[MACE-MPA-0+D3(BJ) (machine-learned potential)] trigonal TeBiCl (space group P3m1): bulk modulus = 23 GPa; vs experimental value: TeBiCl (hexagonal layered low-pressure phase, P63mc): bulk modulus 29 GPa (high-pressure powder XRD)